Calculated properties

When unstrained Pb4Ga4GeS12 (P-421c) is measured, the band gap is 2.28 eV (optical absorption edge). We ran r2SCAN on Pb4Ga4GeS12 in P-42_1c, #114 (+1.2% (001) biaxial strain) and found that its calculated band gap is 2.72 eV.